Computed values

| Crystal | Space group | Case | experimental value | Method | Remark | Result |
|---|---|---|---|---|---|---|
| SnHf2SiO8 | C2/m | - | - | MS-PBEl | - | electron effective mass 0.40 electron masses |
| BaZnGe | P6₃/mmc | - | volume 27.68 Å³/atom (diffraction) | GGA-PBEsol | - | volume 26.6 Å³ per atom |
| SiF₄ | I4̄3m | 8 GPa | - | rVV10 | - | lowest optical phonon at the zone centre (negative if imaginary) 220.9 cm⁻¹ |
| BaSrNiGa | R3m | at 2 GPa | - | HSE03 | - | volume 31.6 Å³ per atom |
| BaIn₂O₂ | I4₁/amd | keeping the BaAu₂O₂ lattice | - | GGA-PBEsol | - | density of states within about 0.2 eV of the Fermi level 0.625 states/eV per atom |
| Cu3SbSe4 | I-42m | - | formation enthalpy -178 kJ/mol, or -0.231 eV per atom (at 298 K, by electromotive force measurements) | MS-PBEl | - | formation energy -0.11 eV per atom |
| Ba₂Cu₂STeSe | Cm | (001) plane strained biaxially by -1% | - | PET-MAD-S 1.6 (machine-learned potential) | - | energy relative to the unstrained cell 1.072 meV/atom; mean in-plane stress, positive in tension -0.673 GPa |
| CuBC₄N₄ | P4̄3m | under uniaxial strain of -4.5% in the [001] direction | - | HSEsol | without LO-TO splitting | highest zone-center phonon 2381 cm⁻¹ |
| GaB₄As₄Sb | I4̄ | - | - | MS-B86bl | - | electron effective mass 0.30 electron masses |
| PtNiCuAl3 | P3m1 | -1.2% uniaxial strain along [1-100] | - | GGA-PBEsol | - | density of states within about 0.2 eV of the Fermi level 0.252 states/eV per atom; Drude plasma energy (mean over directions) 6.000 eV; resistivity times mean free path, ρλ (mean over directions) 11.86 10⁻¹⁶ Ω m²; uniaxial stress, positive in tension -1.695 GPa |
| ordered AlP₀.₇₅As₀.₂₅ | I4̄2m | under uniaxial strain of +2.4% in the [001] direction | - | LDA | - | volume 20.8 Å³ per atom |
| Sr₂CuInO₃Te | P4/nmm | - | - | HSE06 | - | formation energy -1.84 eV per atom |
| CdPb₃SSeTe₂ | Cm | - | - | PET-MAD-S 1.6 (machine-learned potential) | - | volume 32.1 Å³ per atom |
| La₂GaFeO₆ | R3̄ | - | - | LDA+U | not the ground state | calculated band gap 2.09 eV |
| Hf₂Pd₃Ag | P4mm | - | - | BEEF-vdW | - | formation energy -0.62 eV per atom |
| Mg2Be2SSe3 | P3m1 | - | - | r²SCAN | without LO-TO splitting | highest zone-center phonon 589 cm⁻¹ |
| RuPdZn₂ | P4/mmm | - | - | GGA-PBEsol | - | lowest optical phonon at the zone centre (negative if imaginary) 79.51 cm⁻¹ |
| Ga3AlSb2As2 | Pm | - | - | r²SCAN | - | formation energy -0.34 eV per atom |
| Al3P2Sb | P-4m2 | - | - | HSE06 | - | formation energy -0.53 eV per atom |
| ZrGeO4 | I-4m2 | - | ZrGeO4 (I41/a): highest zone-centre phonon 802 cm⁻¹ (powder, Raman spectroscopy) | GGA-PBEsol | without LO-TO splitting | highest zone-center phonon 715 cm⁻¹ |
| RbBaSbCl₆ | P312 | - | - | LDA | doubtful: it relaxed to a cell whose proportions differ from the given one's by over 8% | bulk modulus 19 GPa |
| La2Zn3 | P-3m1 | - | - | vdW-DF-cx | without LO-TO splitting | highest zone-center phonon 244 cm⁻¹ |
| Sr₂MnSO₆ | Fm3̄m | - | - | PET-OMat-S (machine-learned potential) | not the ground state | volume 11.5 Å³ per atom |
| Cr₃C | Immm | - | - | HSEsol | - | density of states within about 0.2 eV of the Fermi level 0.577 states/eV per atom; mean Fermi velocity 4.508 10⁵ m/s |